Compound; Symmetry; Case; Theory; Remark; Highest-frequency Γ mode without LO–TO splitting [cm^-1]; measured
Br4 Ga1 Hg1; P-1; at p = 3 GPa; r2SCAN+D3(BJ); without LO-TO splitting; 302; -
Al7 As2 P2 Sb3; R3m; -; PET-OMat-S (machine-learned potential); without LO-TO splitting; 421; -
S; P3221; +3.6% shear deformation between [1-100] and [11-20]; PET-OMat-S+D3(BJ) (machine-learned potential); without LO-TO splitting; 493; unstrained S (orthorhombic (rhombic), Fddd): highest zone-centre phonon 477 cm⁻¹ (100 K, Raman-active Ag internal mode, Raman scattering)
Br1 S2 Sb2 Sc1 Se2; C2/m; -; HSE06+D3(BJ); without LO-TO splitting; 308; -
HfS3; P21/m; +3.6% shear strain between [100] and [010]; HSE06+D3; without LO-TO splitting; 554; unstrained HfS3 (P21/m): highest zone-centre phonon 524 cm⁻¹ (298 K, Ag mode, Raman)
In1 O4 V1; Cmcm; [100] axis strained uniaxially by +1.6%; DFT (PBEsol); without LO-TO splitting; 929; unstrained In1 O4 V1 (Cmcm): highest zone-centre phonon 918 cm⁻¹ (Raman)
Al1 Ga2 In1 Sb4; Cm; -; PET-OMAD-S (machine-learned potential); without LO-TO splitting; 306; -
Hf1 Pd1 Pt1 Sc1; F-43m; -; DFT (PBEsol); without LO-TO splitting; 219; -
InAlN2; R-3m; -; DFT (PBEsol); without LO-TO splitting; 607; -
Nb1 S2; R-3m; at p = 1.5 GPa; r2SCAN+D3(BJ); without LO-TO splitting; 407; Nb1 S2 (3-layer polytype, R3m) at ambient pressure: highest zone-centre phonon 450 cm⁻¹ (Raman spectroscopy)
half-Heusler HfPtGe; -; -; HSE06 hybrid DFT; without LO-TO splitting; 186; -
Ga1 P1 S1 Se3; P1; -; PET-OMat-S+D3(BJ) (machine-learned potential); without LO-TO splitting; 494; -
BeZn4SeTe4; Imm2; +1.5% biaxial strain in the (001) plane; DFT (PBEsol); without LO-TO splitting; 443; -
dhcp Pd; -; [11-20] axis strained uniaxially by -1.6%; DFT (PBEsol); without LO-TO splitting; 230; -
orthorhombic PdSi; -; (001) biaxial strain, ε∥ = -3%, ε⊥ = 0; r2SCAN meta-GGA; without LO-TO splitting; 414; -
RbTe; Pbam; -; DFT (PBEsol); without LO-TO splitting; 157; -
NiAs-type PtSn; P63/mmc; -1.5% isotropic strain within the (0001) plane; SG4; without LO-TO splitting; 190; -
GaAlB2P4; Amm2; -2% biaxial strain in the (001) plane; DFT (PBEsol); without LO-TO splitting; 689; -
Pb2 S1 Se1; C2/m; (001) biaxial strain, ε∥ = -3%, ε⊥ = 0; PET-OMAD-S (machine-learned potential); without LO-TO splitting; 221; -
Cs1 H2 N1; Cm; -; r2SCAN+D3(BJ); without LO-TO splitting; 3433; -
Al2 As3 Ga2 Sb1; C2; -1% isotropic strain within the (001) plane; HISS; without LO-TO splitting; 373; -
Br4 Cs3 Rb1; Cmmm; [001] axis strained uniaxially by +2%; r2SCAN meta-GGA; without LO-TO splitting; 87; -
InGaO3; Cmc21; -0.75% uniaxial strain along [100]; HSE06+D3(BJ); without LO-TO splitting; 746; -
Cs2Pb2I2Cl3Br; Amm2; +3.6% shear strain between [100] and [001]; PET-OMat-S (machine-learned potential); without LO-TO splitting; 205; -
Al2 Ga1 Sb3; R3; -; r2SCAN meta-GGA; without LO-TO splitting; 320; -
Ge3 Mo1 Si1 Ti1; C2; -; DFT (PBEsol); without LO-TO splitting; 345; -
CuHg2AlS4; I-4; -; r2SCAN meta-GGA; without LO-TO splitting; 432; -
PbWF6; Fm-3m; -; r2SCAN meta-GGA; without LO-TO splitting; 610; -
AgIn2SnBi; P3m1; -; DFT-LDA; without LO-TO splitting; 144; -
NiV; Pm-3m; -; vdW-DF2; without LO-TO splitting; 149; -
Li2HgSiTe4; I-42m; -; PET-OMat-S (machine-learned potential); without LO-TO splitting; 357; -
Bi1 Ga1 In4 P4; Imm2; -; DFT (PBEsol); without LO-TO splitting; 318; -